[r2SCAN] Al2IrSc (#63), (0 0 1) face, 10.5 Å film: density of states within about 0.2 eV of the Fermi level = 0.495 states/eV per atom
[r2SCAN] Pd4Zr2HfAs4 (#1), Pd(Zr)^0 center (5-fold site), 33-atom cell: density of states within about 0.4 eV of the Fermi level = 0.344 states/eV per atom
[SCAN] 2H-NiBaO3 (#194), Au(Ni) center, 1 in 6 (remark: doubtful: it includes the strain energy of another functional's geometry): substitution energy = 4.11 eV
[r2SCAN] Pt6LaGe3Si (#187): lattice constant a = 7.242 Å, lattice constant c = 4.033 Å
[RS-DDH] LiSc2NbN4 (Fmm2), P substituting for N (next to 1 Li, 1 Nb and 4 Sc), 1 in 16: theoretical widest gap near the Fermi level = 1.520 eV, theoretical gap between filled and empty levels = 1.520 eV
[r2SCAN+rVV10] PdCl2, V(Cl)^0 center in a sheet, 36-atom cell: electron affinity = 5.62 eV
[BEEF-vdW] Ga5IrZr3 (#189): density of states within about 0.2 eV of the Fermi level = 0.403 states/eV per atom
[PBEsol] AlGa3PSb3 (#156): elastic Debye temperature = 286.7 K
[N12] GaCuLa (#157), V(Ga)^0 center, 27-atom cell, from the pure elements (remark: doubtful: it includes the strain energy of another functional's geometry): defect formation energy = 2.40 eV
[LDA] Ni3Pd2Co2 (#44), (1 0 0) face, 6.4 Å film (remark: doubtful: it includes the strain energy of another functional's geometry): surface energy = 2.78 J/m2
[HSE06] α-MoMnO4 (remark: not the ground state; doubtful: it includes the strain energy of another functional's geometry): energy of formation = -2.07 eV/atom; vs expt.: formation enthalpy = -1190 kJ/mol (298 K, thermochemical tables)
[PBEsol] Mg2Zn4Se4STe (Cm): volume = 24.0 Å³/atom